First-principles data

Formula	Symmetry	Case	experiment	Method	Remark	Result
YLuAl2	P4/mmm, No. 123	-	-	DFT (LDA)	-	volume 21.1 A^3/atom
Ga2In2BN5	Imm2, No. 44	-	-	DFT (PBEsol)	-	volume 11.6 A^3/atom
MgHf2Sn	P4/mmm, No. 123	-	-	DFT (r2SCAN)	-	elastic Debye temperature θD 284.8 K
inverse perovskite Ca3SnO	-	+1.5% equibiaxial strain in (111)	-	hybrid DFT (HSE06)	-	lowest q = 0 optical phonon frequency ν_opt (minus sign if imaginary) 105.1 cm⁻¹
Si2Ge3C	Imm2, No. 44	+1% equibiaxial strain in (001)	-	DFT (PBEsol)	without LO-TO splitting	ω_max(Γ) 637 cm⁻¹
CaZn2Al2	P4/mmm	-	-	DFT (PBEsol)	without LO-TO splitting	ω_max(Γ) 312 cm⁻¹
Pd3Si2	R-3m, No. 166	under biaxial strain of +2.4% in the (0001) plane, other dimensions fixed	-	DFT (PBEsol)	-	DOS within ~0.2 eV of EF 0.496 states/eV per atom; total energy per atom referenced to zero strain 16.35 meV atom⁻¹; average of the two in-plane principal stresses (tension taken as positive) 7.228 GPa
3R-molybdenum(IV) selenide	R3m, No. 160	under uniaxial strain of -3% in the [11-20] direction	MoSe2 (R3m): optical gap 1.54 eV (nanostructure, 1 layer, photoluminescence)	M11	-	theoretical electronic band gap 5.60 eV
CsScS2	P63/mmc	-1.5% uniaxial strain along [1-100]	-	DFT (PBEsol)	without LO-TO splitting	ω_max(Γ) 360 cm⁻¹
Fr6Se2IBr	P-6m2	-	-	DFT (PBEsol)	doubtful	harmonic mean of the directional hole effective masses 4.016 m₀
Mg2CdZn3Te6	P3m1	+1.6% biaxial strain in the (0001) plane	-	DFT (PBEsol)	without LO-TO splitting	ω_max(Γ) 279 cm⁻¹
BaSiP2O8	C2/m, No. 12	1.5 GPa	-	hybrid DFT (HSE06)	-	theoretical electronic band gap 7.50 eV
SnPt3S8	P-3m1, No. 164	-	-	DFT (LDA)	-	theoretical electronic band gap 0.34 eV
Ti2Zr4B3C	C2, No. 5	-	-	DFT (PBEsol)	-	formation enthalpy -0.45 eV per atom
RbSnH	Ama2, No. 40	-	-	PET-OMAD-S (machine-learned potential)	-	formation enthalpy -0.22 eV per atom
Ti3Pd5	P4/mmm, No. 123	-	-	MACE-MPA-0 (machine-learned potential)	-	volume 15.8 A^3/atom
Pt3S4TeSe	Cm, No. 8	-	-	optB88-vdW	doubtful: it includes the strain energy of another functional's geometry	formation enthalpy -0.42 eV per atom
RbOsF6	R-3, No. 148	in the unit cell of KOsF6	-	AM05	-	magnetization M 0.38 Bohr magnetons per atom
MoAl	Pmma	-	-	DFT (LDA)	-	DOS within ~0.2 eV of EF 0.576 states/eV per atom; ⟨vF⟩ 5.351 10⁵ m/s
K2MgBr2I2	I4/mmm, No. 139	-	-	DFT (PBEsol)	-	arithmetic mean of the Voigt and Reuss shear moduli 7.64 GPa; VRH-averaged elastic modulus E 19.96 GPa; elastic stiffness coefficient c11 35.38 GPa; elastic stiffness coefficient c12 9.79 GPa; elastic stiffness coefficient c13 8.97 GPa; elastic stiffness coefficient c33 29.01 GPa
LuInNb2O8	Cm, No. 8	-	-	hybrid DFT (HSE06)	-	average nearest-neighbor distance at the 6-coordinate In site 2.186 Å
HfNi2As2	P-3m1, No. 164	-	-	DFT (r2SCAN)	-	length of lattice vector a 3.935 Å; c-axis length 5.897 Å; volumetric mass density 9.360 g/cm³; average nearest-neighbour interatomic distance 2.390 Å
Ba2CN2Br2	C2/m, No. 12	-1% equibiaxial strain in (001)	-	DFT (PBEsol)	-	volume 25.7 A^3/atom
Pt6AuMn	Fm-3m, No. 225	-	-	DFT (r2SCAN)	not the ground state; doubtful	DOS within ~0.2 eV of EF 0.840 states/eV per atom
PbSiGe2	Pmm2, No. 25	-	-	DFT (LDA)	-	DOS within ~0.2 eV of EF 0.073 states/eV per atom
RbN3	I4/mcm	on the lattice of KN3	-	DD-RSH-CAM	-	theoretical electronic band gap 7.75 eV
KSr2O6I	R-3, No. 148	-	-	SevenNet-l3i5+D3(BJ) (machine-learned potential)	-	volume 15.6 A^3/atom
PtAg2Cu3	P2/m, No. 10	in the unit cell of NiAg2Cu3	-	BLYP	-	DOS within ~0.2 eV of EF 0.318 states/eV per atom
CaIn3	Pm-3m, No. 221	-	-	HSEsol	-	Voigt-Reuss-Hill Poisson ratio ν_VRH 0.261; aggregate compressional wave velocity VP 3.484 km/s; shear sound speed (polycrystalline) 1.981 km/s; elastic Debye temperature θD 224.6 K
PdPt7Ge2	Cm	-	-	DFT (PBEsol)	-	DOS within ~0.4 eV of EF 0.578 states/eV per atom; arithmetic mean of the Voigt and Reuss shear moduli 64.54 GPa; VRH-averaged elastic modulus E 176.6 GPa; maximum phonon frequency at Γ (simulation cell) 265.6 cm⁻¹; energy relative to the composition-weighted average of Pd4Ge and Pt4Ge in their Cmmm forms -5.091 meV atom⁻¹; Voigt-Reuss-Hill Poisson ratio ν_VRH 0.368
TlSe-type InGaTe2	I4/mcm	+1% biaxial strain in the (110) plane	-	DFT (PBEsol)	doubtful	lowest q = 0 optical phonon frequency ν_opt (minus sign if imaginary) -40.26 cm⁻¹
TiReSeTe3	P3m1	-	-	HISS	doubtful	magnetization M 0.01 Bohr magnetons per atom